Calculated properties

Compound; Symmetry; Case; Theory; Remark; Result; experimental value
indium gallium sulfide InGaS3; #161; -; r2SCAN meta-GGA; -; bulk modulus 87 GPa; -
CsGaSe3; P21/c; (010) surface, 6.4 Å film; PBE0@PBE; -; calculated smallest direct gap 3.854 eV; CsGaSe3 (P21/c): optical gap = 2.17 eV (at an unstated temperature, by diffuse reflectance, on a powder)
wurtzite indium phosphide; -; (10-10) facet, slab thickness = 14.6 Å; revPBE; doubtful: it includes the strain energy of another functional's geometry; surface energy 0.45 J/m2; InP (F-43m): surface energy = 0.86 J/m² (single crystal, (110) face, indentation bend fracture)
cadmium indium aluminum oxide CdInAlO4; #160; (11-20) facet, slab thickness = 5.0 Å; PW91; -; calculated band gap 0.86 eV; -
SnGe4CSi14; #1; -; r2SCAN meta-GGA; -; formation energy 0.10 eV/atom; -
In2Al4P3As3; #8; -; PET-OMat-S (machine-learned potential); -; bulk modulus 67 GPa; -
ordered HgTe0.25S0.75; #215; -; DFT (PBEsol); -; formation energy -0.14 eV/atom; -
β-Si3N4; P63/m; (0001) surface, 5.8 Å film; RPBE; -; ionization energy 5.98 eV; -
ordered AlP0.5As0.5; #160; Sn-for-Al substitution (Sn(Al)) (next to 3 As and 1 P), substitution level 1/16; DFT-LDA; doubtful: it includes the strain energy of another functional's geometry; substitution energy 1.72 eV; -
cotunnite lead(II) fluoride; -; (001) facet, slab thickness = 3.9 Å; AM05; -; calculated band gap 4.41 eV; bulk PbF2 (phase not stated): band gap = 5.8 eV (300 K)
potassium magnesium scandium nitride KMgScN2; #115; Sb-for-Mg substitution (Sb(Mg)), substitution level 1/8; DFT-LDA; doubtful; "net spin moment of the cell 0.007 μB; largest spin moment on one atom 0.001 μB"; -
zirconium iron palladium silicide ZrFePdSi2; #119; (100) facet, slab thickness = 7.7 Å; DFT (PBEsol); doubtful; density of states within about 0.2 eV of the Fermi level 0.868 states/eV per atom; -